Al4AsP3 in P-43m, cubic | r²SCAN | shear modulus of elasticity: 49.9 GPa | E: 125 GPa
Ti6N7 in Cm, monoclinic | r²SCAN | shear modulus of elasticity: 170 GPa | E: 417 GPa
CsThIr4Ge4 in P4/nmm, tetragonal | r²SCAN | shear modulus of elasticity: 39 GPa | E: 97 GPa
Mg3Ag in P63/mmc, hexagonal | r²SCAN | shear modulus of elasticity: 27 GPa | E: 69 GPa
Mn3Fe3Ga2 in Pmmm, orthorhombic | r²SCAN | shear modulus of elasticity: 64 GPa | E: 163 GPa
Zr4Mn3Fe3Pd2 in P-6m2, hexagonal | r²SCAN | shear modulus of elasticity: 66 GPa | E: 168 GPa
Sr2AgReO6 in P21/c, monoclinic | r²SCAN | shear modulus of elasticity: 30 GPa | E: 81 GPa
Rh2MoO6 in P42/mnm, tetragonal | r2SCAN+U | shear modulus of elasticity: 101 GPa | E: 269 GPa
Ba3Lu4O9 in R3 | r²SCAN | shear modulus of elasticity: 58 GPa | E: 149 GPa
Mo2Ru5Zn3 in Cmcm, orthorhombic | r²SCAN | shear modulus of elasticity: 94 GPa | E: 248 GPa
Y2C (diyttrium carbide) in R-3m, rhombohedral | GGA-PBEsol | shear modulus of elasticity: 32 GPa | E: 83 GPa
Mg2FeIr2 in C2/m, monoclinic | r²SCAN | shear modulus of elasticity: 49 GPa | E: 131 GPa
ReAu5Bi3Sb9 in P-3 | r²SCAN | shear modulus of elasticity: 35 GPa | E: 93 GPa
Al2WO6 in Pbcn, orthorhombic | r2SCAN+U | shear modulus of elasticity: 133 GPa | E: 336 GPa
TiWMo6Co8Si8 in Pm, monoclinic | r²SCAN | shear modulus of elasticity: 166 GPa | E: 415 GPa
FeCo2Ga4 in I4/mmm, tetragonal | r²SCAN | shear modulus of elasticity: 80 GPa | E: 199 GPa
Ti2RuOs in Fm-3m, cubic | r²SCAN | shear modulus of elasticity: 132 GPa | E: 337 GPa
SrDy2Al2O7 in I4/mmm | r²SCAN | shear modulus of elasticity: 121 GPa | E: 299 GPa; vs measured: shear modulus 109 GPa (polycrystal, sound velocity)
Li2Mg30Zn8O39 in Cmmm, orthorhombic | r²SCAN | shear modulus of elasticity: 113 GPa | E: 275 GPa
Nd6Zn5 in Immm | r2SCAN+rVV10 | shear modulus of elasticity: 24 GPa | E: 62 GPa
Zr5Pb3 in P63/mcm, hexagonal | r2SCAN+rVV10 | shear modulus of elasticity: 46.2 GPa | E: 121 GPa
Ti7TaC8 in Fm-3m, cubic | r²SCAN | shear modulus of elasticity: 206 GPa | E: 494 GPa
AcRhSi3 in C2/m, monoclinic | r²SCAN | shear modulus of elasticity: 58 GPa | E: 148 GPa
ScPt5Bi2 in I4/mmm, tetragonal | GGA-PBEsol | shear modulus of elasticity: 34 GPa | E: 87 GPa
Ti4Co7Si4 in R3m, rhombohedral | r²SCAN | shear modulus of elasticity: 115 GPa | E: 292 GPa
Y4GaS3 in I4/mmm, tetragonal | r2SCAN+rVV10 | shear modulus of elasticity: 57 GPa | E: 140 GPa
anti-Ruddlesden-Popper Sr4Sb2O in I4/mmm | r²SCAN | shear modulus of elasticity: 31 GPa | E: 75 GPa
Li9MgIrPd7In6 in P2, monoclinic | r2SCAN+rVV10 | shear modulus of elasticity: 25 GPa | E: 69 GPa
Sc6Hf4C8Bi in P2/m, monoclinic | r²SCAN | shear modulus of elasticity: 96 GPa | E: 235 GPa
Zr2AlC MAX phase in P63/mmc | GGA-PBEsol | shear modulus of elasticity: 96 GPa | E: 233 GPa
RaBa3O4 in Pm-3m | LDA | shear modulus of elasticity: 38 GPa | E: 99 GPa
C15 NbCr2 | r²SCAN | shear modulus of elasticity: 64 GPa | E: 177 GPa; vs measured: shear modulus 79.6 GPa (experiment quoted from Chu et al. 1995), Young's modulus 214.1 GPa (experiment quoted from Chu et al. 1995)